DFT results

| formula | symmetry | system | lab value | functional | remark | enthalpy of formation [eV/atom] |
|---|---|---|---|---|---|---|
| MgSnO$_{2}$ | No. 99 | - | - | LDA | - | -2.01 |
| SnHgZnTe$_{3}$ | No. 8 | - | - | r2SCAN | - | -0.23 |
| Ca$_{6}$SiGeO$_{2}$ | No. 44 | - | - | PBEsol | doubtful: it includes the strain energy of another functional's geometry | -1.57 |
| 4H-SiC | No. 186 | - | formation enthalpy = -66.6 kJ/mol (4H) | PBEsol | doubtful: it includes the strain energy of another functional's geometry | -0.27 |
| Ti$_{3}$Co$_{2}$Ni$_{2}$Si$_{5}$ | No. 25 | - | - | MACE-MPA-0 (machine-learned potential) | - | -0.52 |
| RbAsF6 | R-3 | - | - | r2SCAN+rVV10+SOC | - | -2.70 |
| ZrO$_{2}$ | No. 137 | - | ZrO2 (α, monoclinic, P21/c): formation enthalpy = -263.04 kcal/mol, or -3.8022 eV/atom (single crystal, 298.15 K) | PBE | doubtful: it includes the strain energy of another functional's geometry | -3.41 |
| NiCu$_{2}$ | No. 225 | - | - | SevenNet-0 (machine-learned potential) | - | 0.40 |
| GaSbSe$_{3}$ | - | 2D slab | - | SevenNet-l3i5 (machine-learned potential) | - | -0.33 |
| ordered Hf$_{0.75}$Ti$_{0.25}$O$_{2}$ | No. 65 | - | - | r2SCAN | - | -3.64 |
| Mo4MnFeB4 | P4/m | - | - | r2SCAN | doubtful: it includes the strain energy of another functional's geometry | -0.45 |
| CdSn$_{5}$S$_{6}$ | No. 35 | - | - | LDA | - | -0.35 |
| WSnS$_{3}$Te | No. 156 | - | - | MS2 | doubtful: it includes the strain energy of another functional's geometry | -0.20 |
| Hg$_{4}$P | No. 166 | - | - | PBEsol | - | 0.28 |
| Ba$_{2}$WTeO$_{8}$ | No. 82 | - | - | PBEsol | - | -2.24 |
| TaTiN$_{2}$ | No. 187 | - | - | MACE-MPA-0 (machine-learned potential) | - | -1.27 |
| La$_{2}$Sb | No. 139 | - | formation enthalpy = -293.8 kJ/mol (300 K, direct-reaction isoperibol calorimetry) | MACE-MPA-0 (machine-learned potential) | - | -0.92 |
| MnRuGa$_{2}$ | No. 123 | - | - | BLYP | doubtful: it includes the strain energy of another functional's geometry | 0.01 |
| Ag$_{5}$InSbO$_{6}$ | No. 149 | - | - | LDA | - | -0.91 |
| InAlAsN | Pmm2 | - | - | PET-MAD-S 1.6 (machine-learned potential) | doubtful: it relaxed to a cell whose proportions differ from the given one's by over 8% | -0.38 |
| K$_{2}$PdBr$_{4}$ | No. 123 | - | formation enthalpy = -938.1 kJ/mol (298.15 K, National Bureau of Standards selected thermochemical value) | PET-OMAD-S (machine-learned potential) | - | -1.27 |
| Pd2RuNiGe2 | P-6m2 | - | - | optB86b-vdW | doubtful: it includes the strain energy of another functional's geometry | -0.24 |
| Ba$_{7}$CaSn$_{8}$O$_{24}$ | No. 221 | - | - | PBE | - | -2.14 |
| PtGeNi2Si4 | P2/m | - | - | PBEsol | doubtful: it includes the strain energy of another functional's geometry | -0.32 |
| ordered Ge$_{1.5}$Si$_{1.5}$N$_{4}$ | No. 174 | - | - | PBE | doubtful: it includes the strain energy of another functional's geometry | -0.55 |
| SnGeSb$_{4}$Se$_{8}$ | No. 8 | - | - | PET-OMAD-S (machine-learned potential) | - | -0.21 |
| Mg$_{2}$ZnO$_{3}$ | No. 187 | - | - | SevenNet-0 (machine-learned potential) | - | -2.26 |
| HfWSi$_{2}$O$_{8}$ | No. 12 | - | - | PBE+D3(BJ) | - | -2.52 |
| TaVN2 | P-6 | - | - | LDA | doubtful: it includes the strain energy of another functional's geometry | -1.41 |
| Rb$_{3}$YV$_{2}$O$_{8}$ | No. 164 | - | - | PBE+U | - | -2.73 |
| Mg$_{4}$As$_{2}$O$_{9}$ | No. 147 | P$\bar{3}$ ordering, 67% unlike pairs | - | MACE-MPA-0 (machine-learned potential) | - | -2.14 |
| Y$_{2}$CdSe$_{4}$ | No. 156 | P3m1 ordering, 25% unlike pairs | - | PBE | doubtful: it includes the strain energy of another functional's geometry | -1.20 |